Calculated properties

Al3SbTe2 in Immm; r²SCAN; mass per unit volume 5.203 g cm⁻³; average nearest-neighbor distance ⟨dNN⟩ 2.861 Å; lattice parameter a 4.117 Å; unit cell dimension b 5.772 Å; c-axis lattice parameter 12.30 Å; mean Al-site bond distance (CN = 6) 2.900 Å
PtAg3 in Pm-3m, +3% strain along the [111] axis, no transverse cell relaxation; GGA-PBEsol; electronic density of states near the Fermi level (within about 0.2 eV) 0.317 states/eV per atom; mean Fermi velocity ⟨vF⟩ 8.710 10⁵ m/s; strain energy Es 9.483 meV per atom; uniaxial stress σ (positive in tension) 6.222 GPa
Al5AsSb4 in R3m; mBEEF; me* 0.16 mₑ
gallium arsenide in P42/mnm; r²SCAN; mass per unit volume 5.002 g cm⁻³; average nearest-neighbor distance ⟨dNN⟩ 2.437 Å; lattice parameter a 6.920 Å; c-axis lattice parameter 4.011 Å; mean As-site bond distance (CN = 4) 2.459 Å; vs experiment: GaAs (F-43m): density 5.32 g/cm³ (semi-insulating)
BeZn2CdTe4 in P-42m; GGA-PBEsol; bulk modulus K 50 GPa
Mg3PBr3 in Pm; vdW-DF2 (remark: doubtful); reciprocal of the direction-averaged inverse hole effective mass 0.641 mₑ
Cs2Ca2AsSb in P4mm; vdW-DF2; cell volume per atom 43 Å3/atom
MgMnNi4Au2N2 in I4/mmm; HISS (remark: not the ground state); theoretical energy gap 0.0 eV
xenotime-type gadolinium arsenate, applied [110]–[001] shear of +3.38%; PBEsol+U+SOC; highest spin moment of any atom 6.809 Bohr magnetons; largest magnitude of the atomic orbital moment μL 0.007 Bohr magnetons
CuCNTe in R3m; PET-OMAD-S (machine-learned potential); formation energy from the elements 0.4 eV/atom
Ti6HfTa2In3 in Cmmm; HSE; lowest optical-branch frequency at the BZ center (negative for an imaginary mode) -42.05 cm^-1
Mg2PtSn in P4/mmm; GGA-PBEsol; bulk modulus K 71 GPa
WRu2Ni in P4/mmm; HSE03; theoretical energy gap 0.0 eV
K2CuCl in Cmcm; HSE; formation energy from the elements -0.9 eV/atom
EuOH in R-3m, (0001) biaxial strain, ε = -3%; r²SCAN; magnetization M 2.0 Bohr magnetons per atom
Cd2ZnSSe2 in P3m1; r²SCAN (remark: without LO-TO splitting); highest-frequency Γ mode without LO–TO splitting 319 cm^-1
Ag4Ni in Fmmm; EAM (force field); cell volume per atom 16 Å3/atom
Pt5Ag in P4/mmm; GGA-PBEsol; cell volume per atom 15 Å3/atom
InPbSb in P63mc; HSE (remark: doubtful); electronic density of states near the Fermi level (within about 0.2 eV) 0.311 states/eV per atom
strontium magnesium fluoride in I41/a; r²SCAN (remark: doubtful); reciprocal of the direction-averaged inverse hole effective mass 8.053 mₑ
PdAg5 in Cmmm, (100) biaxial strain, ε = +1.6%; EAM (force field); cell volume per atom 17 Å3/atom
MgCd3S3Se in P3m1, (0001) biaxial strain, ε = +2.4%; r²SCAN; theoretical energy gap 1.6 eV
Ti2ZrVGe2 in P-4m2; PET-MAD-S 1.6 (machine-learned potential); highest Γ-point phonon frequency of the simulation cell 313.6 cm^-1; mixing energy relative to TiVGe and TiZrGe in the P4/nmm structure 45.28 meV per atom
potassium tetrathiophosphate in I-43m; GGA-PBEsol; cell volume per atom 27 Å3/atom; vs experiment: K3PS4 (Pnma): volume 26.93 Å³/atom (diffraction)